crystal; symmetry; case; method; remark; ionization potential (IP) [eV]; experiment
ordered ZrNCl0.5Br0.5; R3m, rhombohedral; freestanding sheet, layer count 1; LDA; doubtful; 6.30; -
InSbSTe2; R3m, rhombohedral; freestanding sheet, layer count 1; r2SCAN+D3(BJ); doubtful; 5.63; -
rutile SnO2; P42/mnm; (001) surface, 4.8 Å film; PBE+D3(BJ); -; 6.16; SnO2 (rutile, P42/mnm): ionisation energy = 8.5 eV
ordered SnS1.5Se0.5; Pmn2_1, orthorhombic; freestanding sheet, number of layers: 2; LDA; doubtful; 6.33; -
α-cristobalite SiO2; P41212; (001) surface, 5.3 Å film; PBE; -; 8.05; SiO2 (amorphous): ionisation energy = 9.4 eV
ZnPbCl6; -; sheet; HSE06@PBE; -; 9.02; -
pyrite-type CdS2; Pa-3; (001) surface, 6.3 Å film; PBEsol; -; 5.12; -
hexagonal InGaO3(10-10); P6_3/mmc, hexagonal; film 11.4 angstroms in thickness; HSE06@PBE; -; 7.20; -
ordered Mg0.5Cd0.5Se(11-20); R3m, rhombohedral; film 8.6 angstroms in thickness; PBE+D3(BJ); -; 6.02; -
GeSb2Se4; R3m, rhombohedral; freestanding sheet, layer count 1; HSEsol; doubtful; 5.07; -
Cs2O; R-3m; (11-20) surface, 8.5 Å film; HSE06; -; 2.60; -
hafnium disulphide; -; freestanding sheet; r2SCAN+rVV10; -; 6.74; -
LiH; Fm-3m; (001) surface, 16.1 Å film; PBE0@PBE; -; 5.09; -
WMoTeSe3; -; sheet; PBE; -; 4.98; -
W2MoS3Se3; Cm, monoclinic; freestanding sheet, number of layers: 2; HSE06@PBE; doubtful; 5.46; -
wurtzite boron phosphide(10-10); P6_3mc, hexagonal; film 16.5 angstroms in thickness; rSCAN; -; 5.10; -
corundum-type indium(III) oxide(0001); -; film 7.3 angstroms in thickness; PBEsol; -; 6.77; In2O3 (Ia-3): ionisation energy = 8.15 eV
monoclinic yttria(100); C2/m, monoclinic; film 18.2 angstroms in thickness; PBE; -; 4.96; -
ScCu3In2O6; C2/m; (010) surface, 14.8 Å film; PBEsol; -; 4.42; -
CaMoO4; I41/a; (001) surface, 13.8 Å film; r²SCAN; -; 7.73; -
ordered In0.5Ga0.5Se; P-3m1, trigonal; freestanding sheet, layer count 1; revPBE+D3(BJ); doubtful; 5.80; -
1T-HfSe2; P-3m1; sheet, 3 layers; r2SCAN+rVV10; -; 5.88; -
CdZnPF(11-20); P-6m2, hexagonal; film 4.0 angstroms in thickness; LDA; -; 5.83; -
wurtzite InP; P63mc; (10-10) surface, 14.5 Å film; PBE; -; 5.15; InP (F-43m): ionisation energy = 5.75 eV